crystal & symmetry & system & experiment & functional & remark & result \\
\hline
ε-FeSi & P213 & - & density 6.21 g/cm³ (cubic), a = 4.48 Å (fersilicite) & PBE & - & density 6.272 g/cm³; ⟨d$_{NN}$⟩ 2.286 angstrom; length of lattice vector a 4.463 angstrom; mean bond length between the Fe site and its 13 nearest neighbours 2.553 angstrom \\
Ba1 Nb2 O6 Sr1 & P4/mmm, tetragonal & - & - & RPBE & - & DOS near E$_{F}$ (about ±0.2 eV) 0.263 states/eV per atom \\
ZrTi3Si4 & Cmc21 & +3% biaxial strain in the (100) plane, other dimensions held & - & r²SCAN & - & ⟨d$_{NN}$⟩ 2.539 angstrom; min. Zr–1NN distance 2.696 angstrom; first-shell Zr bond distance (max.) 2.933 angstrom \\
In1 N2 W1 & P6$_{3}$/mmc, hexagonal & - & - & SevenNet-l3i5 (machine-learned potential) & - & ΔE$_{f}$ -0.1 eV/atom \\
BAl5N5P & P3m1 & +2.4% uniaxial strain along [0001], other dimensions held & - & HSE06@PBE & - & calculated energy band gap 2.1 eV \\
Mo1 Te8 V2 W1 & P3m1, trigonal & +1% biaxial strain parallel to (0001), zero out-of-plane strain & - & rev-vdW-DF2 & - & net magnetic moment μ 0.1 μ_B/atom \\
C2 Rh6 Sc1 Te2 & Pm, monoclinic & - & - & PBE & - & DOS near E$_{F}$ (about ±0.4 eV) 0.591 states/eV per atom \\
Ga1 P1 & P-6m2, hexagonal & - & - & r²SCAN & - & DOS near E$_{F}$ (about ±0.2 eV) 0.379 states/eV per atom; mean Fermi velocity ⟨v$_{F}$⟩ 10.97 10⁵ m/s; E − E$_{ZB}$ 671.1 meV atom⁻¹ \\
Ga2 S3 Sb2 Te3 & - & two-dimensional (2D) nanosheet, same cell size and shape as Sc$_{2}$Sb$_{2}$S$_{3}$Te$_{3}$ & - & PBEsol & doubtful & E$_{vac}$ − E$_{CBM}$ 4.8 eV \\
Fe2 Ni1 & I4/mmm, tetragonal & pressure: 1.5 GPa & - & PBEsol & - & cell volume per atom 11 Å3/atom \\
W3MoS8 & Imm2 & -1% uniaxial strain along [100] & - & MACE-MPA-0+D3(BJ) (machine-learned potential) & - & E(ε) − E(0) 1.462 meV atom⁻¹; stress along the uniaxial loading direction (positive for tension) -2.646 GPa \\
Al1 N3 Sc1 Y1 & P3m1, trigonal & - & - & r2SCAN+D3(BJ) & - & bulk elastic modulus 210 GPa \\
Ga1 La1 O3 & Imma, orthorhombic & - & Ga1 La1 O3 (Pnma): band gap 4.4 eV & HSE06 & - & calculated energy band gap 4.9 eV \\
Ba2 Hf1 O6 Ru1 & P4/mmm, tetragonal & +0.8% biaxial strain parallel to (001) & - & LAK & not the ground state & net magnetic moment μ 0.2 μ_B/atom \\
AlSnTe2 & P4/mmm & - & - & LAK & - & ΔE$_{f}$ 0.0 eV/atom \\
Al2 N4 Sc1 Y1 & P4/mmm, tetragonal & - & - & r²SCAN & - & ΔE$_{f}$ -1.4 eV/atom \\
Bi1 O4 Y1 & I4$_{1}$/amd, tetragonal & - & - & PBE & - & density 6.264 g/cm³; ⟨d$_{NN}$⟩ 2.071 angstrom; length of lattice vector a 7.388 angstrom; c lattice constant 7.030 angstrom; mean bond length between the Bi site and its 4 nearest neighbours 2.021 angstrom \\
Ge1 S2 Sn1 & P2$_{1}$/m, monoclinic & - & - & GW (G0W0@PBEsol) & - & calculated energy band gap 1.0 eV \\
Mg1 Nb1 O6 Ta1 & P4$_{2}$nm, tetragonal & +2.25% biaxial strain parallel to (001), zero out-of-plane strain & - & PBEsol & - & minimum optical phonon frequency ω$_{min}$ at the Γ point (imaginary modes negative) -57.99 cm^-1; average electronic part of the relative permittivity 5.541; zero-frequency electronic refractive index (directional average) 2.354; birefringence n$_{∥}$ − n$_{⊥}$ relative to the optic axis 0.097 \\
Sr2PtTeO6 & I4/m & - & - & TPSS & - & calculated energy band gap 0.2 eV \\
Al1 In1 N3 Sc1 & P3m1, trigonal & -1.5% biaxial strain parallel to (10-10) & - & LDA & - & hole conductivity effective mass (directional harmonic mean) 0.688 mₑ; average in-plane stress (tensile positive) -7.410 GPa \\
Ba1 Mg2 P2 & P-3m1, trigonal & +2.25% biaxial strain parallel to (0001) & - & PET-OMat-S+D3(BJ) (machine-learned potential) & - & E(ε) − E(0) 8.591 meV atom⁻¹; average in-plane stress (tensile positive) 2.390 GPa \\
wurtzite ZnS & - & hexagonal wurtzite as starting point & ZnS (β, F-43m): formation enthalpy -203 kJ/mol & PW91 & doubtful: it includes the strain energy of another functional's geometry & ΔE$_{f}$ -0.8 eV/atom \\
Ni3PdGe4 & Pm & +3% shear strain between [001] and [010] & - & PBEsol & - & calculated energy band gap 0.0 eV \\